formula & space group & case & theory & volume [Å³ per atom] & experiment \\
\hline
SrLuAgSSe2 & Cmcm & - & r2SCAN & 24.0 & - \\
CoPt2Al4 & C2/m & - & SevenNet-0 (machine-learned potential) & 15.3 & - \\
Ti-Ir-In compound Ti$_{2}$Ir$_{2}$In & P4/mbm, No. 127 & - & MACE-MPA-0 (machine-learned potential) & 16.6 & - \\
YSi2 & P6/mmm & - & LDA & 18.2 & volume = 17.71 Å³/atom (diffraction) \\
Ba-Ag-Ga compound BaAgGa$_{2}$ & Cmcm, No. 63 & - & r2SCAN+SOC & 25.2 & - \\
CsGaSe$_{2}$ (cesium gallium selenide) & Immm, No. 71 & under 8 GPa pressure & MACE-MPA-0 (machine-learned potential) & 26.9 & - \\
Hf3Ge3S2Se10 & Cm & - & r2SCAN+D3(BJ) & 24.8 & - \\
SrTaNO$_{2}$ & Pmc2$_{1}$, No. 26 & [010] axis strained uniaxially by +2% & PET-MAD-S 1.6 (machine-learned potential) & 13.4 & - \\
Co-Ni-Pd compound Co$_{4}$Ni$_{3}$Pd & P2/m, No. 10 & - & MACE-MPA-0 (machine-learned potential) & 11.6 & - \\
ScHfP (scandium hafnium phosphide) & P4/nmm, No. 129 & - & PBEsol & 18.2 & - \\
Pt5Cu2Ni & R-3m & - & MACE-MPA-0 (machine-learned potential) & 14.4 & - \\
In2GaP2As & Cm & - & PBEsol & 24.4 & - \\
Ni-In-Bi compound Ni$_{3}$In$_{2}$Bi & P6/mmm, No. 191 & P6/mmm atomic arrangement with 33% mixed pairs & PBEsol & 17.7 & - \\
LaAlSi$_{2}$ (lanthanum aluminum silicide) & P-3m1, No. 164 & - & MACE-MPA-0 (machine-learned potential) & 21.6 & volume = 21.80 Å³/atom (diffraction) \\
BaSmGe$_{2}$ (barium samarium germanide) & Cmcm, No. 63 & - & r2SCAN & 29.8 & - \\
TiPt$_{2}$S$_{2}$Se$_{4}$ & P3m1, No. 156 & under 0.5 GPa pressure & rVV10 & 21.1 & - \\
NbW$_{3}$S$_{7}$Se & P3m1, No. 156 & +1.5% (0001) biaxial strain & rev-vdW-DF2 & 19.0 & - \\
CuC$_{2}$N$_{3}$ & Cmcm, No. 63 & - & r2SCAN+D3(BJ) & 12.7 & - \\
ordered Ga$_{0.5}$Al$_{1.5}$NP & P3m1, No. 156 & -0.75% (11-20) biaxial strain & MACE-MPA-0 (machine-learned potential) & 15.4 & - \\
Nb6Mo5Al & Immm & - & PET-OMat-S (machine-learned potential) & 17.0 & - \\
Ni-Co compound Ni$_{3}$Co & P6$_{3}$/mmc, No. 194 & - & PBEsol & 10.4 & - \\
Mn-Fe compound MnFe$_{3}$ & R-3m, No. 166 & [0001] axis strained uniaxially by +2.4% & PBEsol & 10.8 & - \\
CdHg$_{2}$S$_{2}$Se & R3m, No. 160 & - & r2SCAN-L & 27.6 & - \\
LaPtPb$_{2}$Si (lanthanum platinum lead silicide) & I4mm, No. 107 & [110] axis strained uniaxially by -1.2% & r2SCAN & 24.7 & - \\